| Crystal | Space group | System | Functional | Remark | Result | observed |
|---|---|---|---|---|---|---|
| C₆Cs₂IrLiN₆ | Fm3̄m | +2.4% biaxial strain in the (001) plane | MACE-MPA-0 (machine-learned potential) | - | mean atomic volume 20.4 Å³ per atom | unstrained C6Cs2IrLiN6 (Fm-3m): volume 19.25 Å³/atom (diffraction) |
| ZrCuPb2 | P4/nmm | - | PET-OMat-S (machine-learned potential) | - | mean atomic volume 22.1 Å³ per atom | - |
| Lu₂Sc₂Si₃ | P6̄m2 | - | PBE | - | DOS near E_F (about ±0.2 eV) 0.753 states/eV per atom | - |
| AlGaN2 | Amm2 | - | PBE+D3(BJ) | - | ρ_calc 4.145 g/cm3; avg. NN distance r_NN 1.826 angstrom; length of lattice vector a 5.706 angstrom; unit cell dimension b 3.183 angstrom; c-axis length 16.51 angstrom; average distance from the Ga site to its 3 nearest neighbors 1.857 angstrom | - |
| FeHfSb | Pmc2₁ | - | PBE | - | length of lattice vector a 4.299 angstrom; unit cell dimension b 7.368 angstrom; c-axis length 6.782 angstrom | - |
| hcp Ag | - | - | r2SCAN | - | lowest ω_opt(Γ) (< 0 if imaginary) 67.41 cm-1 | - |
| Bi₃GeSbSe₇ | P3m1 | - | LDA | doubtful: the gap is so narrow that the bands may be crossed or inverted | computed smallest direct gap 0.126 eV | - |
| Mo₄SSe₃Te₄ | Pm | -0.8% uniaxial strain along [010] | HSE06@PBE | - | computed VBM–CBM gap 0.85 eV | - |
| Bi₂GeTe₄ | I4̄m2 | - | PBE | - | formation enthalpy -0.06 eV per atom | Bi2GeTe4 (R-3m): formation enthalpy -149.8 kJ/mol (powder, 298 K, EMF of concentration cells) |
| FeB-type SiTi | - | +1.5% uniaxial strain along [001], other dimensions held | PBE | - | avg. NN distance r_NN 2.502 angstrom; shortest center-to-vertex distance in the Si coordination polyhedron 2.416 angstrom; longest center-to-vertex distance in the Si coordination polyhedron 2.787 angstrom | - |
| infinite-layer CaFeO₂ | P4/mmm | on the lattice of CaCuO2 | PBEsol | - | c13 48.95 GPa; c33 166.4 GPa; c44 56.97 GPa; largest single-site spin moment (m_max) 2.728 μB; ν_H 0.224; longitudinal sound velocity v_l (polycrystalline) 6.982 km s⁻¹ | - |
| wurtzite MnN | - | +2% biaxial strain in the (0001) plane | WC | - | DOS near E_F (about ±0.2 eV) 0.795 states/eV per atom; Fermi velocity averaged over the Fermi surface 2.931 10⁵ m/s; DOS spin polarization near E_F -48.72 %; largest single-site spin moment (m_max) 1.052 μB | unstrained MnN (theta-MnN, tetragonally distorted NaCl type, I4/mmm): ordered moment 3.3 μB (for Mn, 300 K, neutron powder diffraction) |
| Mo₂SSe₃ | P3m1 | +2.4% uniaxial strain along [0001] | PBE+D3(BJ) | - | average strain perpendicular to the loading direction -0.105 % | - |
| GeSe | - | freestanding sheet | PBE | without LO-TO splitting | top zone-centre optical mode 230 cm-1 | - |
| Cd2SeTe | P3m1 | +3% biaxial strain in the (0001) plane, other dimensions held | PBEsol | doubtful: the gap is so narrow that the bands may be crossed or inverted | computed VBM–CBM gap 0.08 eV | - |
| half-Heusler BiLuPt | - | - | PET-OMAD-S (machine-learned potential) | - | mean atomic volume 23.8 Å³ per atom | - |
| O₃W | P4̄2₁m | +1.5% uniaxial strain along [110] | PBEsol | - | mean atomic volume 14.0 Å³ per atom | unstrained O3W (P21/c): volume 13.22 Å³/atom (diffraction) |
| Heusler Ag₂LiSn | - | - | SCAN | - | formation enthalpy -0.24 eV per atom | - |
| NiPdSi₂ | P2₁ | -2.25% uniaxial strain along [001] | PBEsol | - | longest center-to-vertex distance in the Si coordination polyhedron 3.065 angstrom | - |
| Pb3NBi | Pm-3m | - | PBEsol | - | mean atomic volume 25.4 Å³ per atom | - |
| C₃Ge₃Nb₂Pb₄ | P3m1 | - | r2SCAN | - | DOS near E_F (about ±0.4 eV) 0.403 states/eV per atom | - |
| SeSnTe | P3m1 | +2% biaxial strain in the (0001) plane | LDA | - | DOS near E_F (about ±0.2 eV) 0.527 states/eV per atom; Fermi velocity averaged over the Fermi surface 7.781 10⁵ m/s | - |
| BO₃Y | R3̄c | - | SevenNet-0 (machine-learned potential) | without LO-TO splitting | top zone-centre optical mode 801 cm-1 | - |
| SnSi5C6 | P3m1 | - | PET-MAD-S 1.6 (machine-learned potential) | - | mean atomic volume 11.3 Å³ per atom | - |